Simulation summary

According to hybrid DFT (HSE06), BiCdO2I in P4mm has a calculated band gap of 2.6 eV. Experiment gives BiCdO2I (alloy, I4/mmm) a band gap of 2.52 eV (nanostructure, optical absorption edge).
At the DD-RSH-CAM with spin-orbit coupling level, orthorhombic S1 Te1 W1 in No. 58 shows a calculated band gap of 1.0 eV.
According to hybrid DFT (HSE06), orthorhombic Ag1 Rb2 Te4 V1 in No. 70 has a calculated band gap of 1.4 eV.
At the DFT (r2SCAN) level, Sc3Hf4N8 in R-3m shows a calculated band gap of 0.0 eV.
At the hybrid DFT (HSE06) level, cubic Al1 Ba1 Nb1 O6 Sr1 in No. 216 shows a calculated band gap of 4.5 eV.
According to r2SCAN+D4, tetragonal O5 P1 V1 in No. 85 has a calculated band gap of 2.3 eV.
At the hybrid DFT (HSE06) level, tetragonal Ba3 Cu2 O6 Sc2 Sr1 Te2 in No. 99 shows a calculated band gap of 2.2 eV.
At the r2SCANh level, ThNiSn in F-43m shows a calculated band gap of 0.8 eV.
According to HSE06+D3, cinnabar-type HgSe in P3221 has a calculated band gap of 1.3 eV. In experiments on HgSe (F-43m), the band gap is 0.0 eV (zero-gap material).
According to DD-r2SCANH with spin-orbit coupling, monoclinic Be2 S24 Zn23 in No. 8 has a calculated band gap of 3.5 eV.
At the hybrid DFT (HSE06) level, monoclinic Ca2 O6 Ta1 V1 in No. 14 shows a calculated band gap of 2.6 eV.
According to DFT (r2SCAN), orthorhombic Mg2 O4 Sn1 in No. 62 has a calculated band gap of 2.6 eV.
At the r2SCAN+rVV10 level, rhombohedral Ru1 S13 Sr1 Th13 in No. 146 shows a calculated band gap of 0.0 eV.
At the hybrid DFT (HSE06) level, monoclinic Cs1 Cu1 Po3 Th1 in No. 11 shows a calculated band gap of 1.2 eV.
According to DFT (r2SCAN), Ac2ThV2N6 in I4/mmm has a calculated band gap of 0.0 eV.
At the r2SCAN+U+rVV10 level, monoclinic F20 Mg1 Mo3 in No. 12 shows a calculated band gap of 4.0 eV.
At the hybrid DFT (HSE06) level, Ca2RuO4 in Pbca shows a calculated band gap of 2.0 eV.
According to hybrid DFT (HSE06), triclinic Ac1 Bi8 O48 Sc7 Sr16 in No. 2 has a calculated band gap of 3.5 eV.
At the hybrid DFT (HSE06) level, Na2Ga2O(BO3)2 in P-31c shows a calculated band gap of 5.5 eV.
According to HSE06+D3, tetragonal As1 F1 Mo2 O8 in No. 113 has a calculated band gap of 4.1 eV.
At the hybrid DFT (HSE06) level, monoclinic Cd1 In15 O24 in No. 13 shows a calculated band gap of 0.9 eV.
According to hybrid DFT (HSE06), monoclinic Al1 N3 Sr3 in No. 12 has a calculated band gap of 2.4 eV.
According to hybrid DFT (HSE06), monoclinic Al11 O18 Rb3 in No. 11 has a calculated band gap of 4.9 eV.
At the hybrid DFT (HSE06) level, trigonal K3 Nb2 O9 Ta1 in No. 147 shows a calculated band gap of 5.5 eV.